VSSe (#187) by r²SCAN+rVV10 => theoretical band gap 0.00 eV
HfZrIn (#46) by PET-OMAD-S (machine-learned potential) => formation energy -0.16 eV/atom
Na2CuF4 (#14), +1.5% biaxial strain parallel to (100) by DFT-PBEsol (remark: doubtful) => hole mass (harmonic mean over directions) 8.359 m_e
Na2MnO3 (#12) by DFT-PBE (remark: not the ground state) => formation energy -1.74 eV/atom
CaZnO2 (R3m) by SevenNet-l3i5 (machine-learned potential) => shear modulus (Hill average) 20.03 GPa, Young's modulus (Hill average) 55.91 GPa, elastic constant C11 128.7 GPa, elastic constant C12 71.63 GPa, elastic constant C13 60.85 GPa, elastic constant C33 162.1 GPa
ordered MoS1.5Se0.5 (#156) by optB88-vdW => theoretical band gap 0.71 eV; vs experiment: MoS1.5Se0.5 (alloy, P63/mmc): optical gap = 1.79 eV (1 layer, photoluminescence)
cesium hexafluorosilicate (#225), with the lattice vectors of Cs2GeF6 by PBE0@PBE => theoretical band gap 10.04 eV
VFeP2S6 (#5), 3 GPa by rVV10 => lattice constant a 5.757 Å, lattice constant b 10.35 Å, lattice constant c 6.379 Å, density 3.298 g/cm³, mean distance to the nearest neighbour 2.128 Å, shortest distance from Fe to its first shell of neighbours 2.387 Å
dititanium nitride (#166) by DFT-PBEsol => resistivity times mean free path, ρλ (in the basal plane) 10.02 10⁻¹⁶ Ω m², resistivity times mean free path, ρλ (along c) 7.009 10⁻¹⁶ Ω m²
ordered Sn0.5Si0.5O2 (#4), [100]–[010] shear strain: +3.6% by DFT-PBEsol (remark: doubtful) => hole mass (harmonic mean over directions) 4.325 m_e
ordered Mg0.5Cd0.5Sn0.5Ge0.5O3 (#146), +3% equibiaxial strain in (0001), other strain components zero by vdW-DF-cx => hole mass (harmonic mean over directions) 1.984 m_e, energy relative to the unstrained cell 24.94 meV/atom, mean in-plane stress, positive in tension 10.92 GPa
NiPS3 (C2/m) by vdW-DF-cx => net magnetic moment 0.00 μB/atom
Rb3TiF7 (#127), +0.5% biaxial strain parallel to (001) by DFT-PBE => strain normal to the (001) plane -0.409 %
wurtzite beryllium telluride, -0.75% [11-20] uniaxial strain by DFT-PBEsol => lattice constant a 3.952 Å, lattice constant c 6.534 Å, density 5.160 g/cm³, mean distance to the nearest neighbour 2.421 Å, shortest distance from Te to its first shell of neighbours 2.421 Å, longest distance from Te to its first shell of neighbours 2.437 Å; vs experiment: unstrained BeTe (F-43m): density = 5.09 g/cm³
Sr2HfSnO6 (#87) by SCAN (remark: doubtful) => hole mass (harmonic mean over directions) 2.121 m_e
Al2O3 (R-3) by revPBE (remark: doubtful: it includes the strain energy of another functional's geometry) => energy relative to the C2/m structure 37.56 meV/atom
vanadium pentoxide (#59), uniaxial [100] strain of +2%, laterally clamped by DFT (LDA) => mean electron effective mass 2.04 m_e
Ga6NP5 (#21), +2.4% biaxial strain parallel to (001) by GLLB-SC => mean electron effective mass 0.12 m_e
Fe2PtNi9 (P4/mmm) by EAM (force field) => shear modulus (Hill average) 70.75 GPa, Young's modulus (Hill average) 187.2 GPa, elastic constant C11 228.1 GPa, elastic constant C12 150.4 GPa, elastic constant C13 154.3 GPa, elastic constant C33 211.7 GPa
ZnPtO3 (#63), 6 GPa by DFT (r2SCAN) => mean electron effective mass 0.94 m_e
CuGaTi2O6 (#146), -0.8% [1-100] uniaxial strain by DFT-PBE => mean transverse strain 0.277 %
KPb2Br5 (#140) by SCAN (remark: doubtful: it includes the strain energy of another functional's geometry) => formation energy -1.37 eV/atom
Al2SbAs (Ima2) by hybrid DFT (HSE06) (remark: doubtful: it includes the strain energy of another functional's geometry) => energy relative to the P-4m2 order 3.379 meV/atom
ZrNbMo2 (P2/m) by DFT (r2SCAN) => density of states within about 0.2 eV of the Fermi level 1.054 states/eV per atom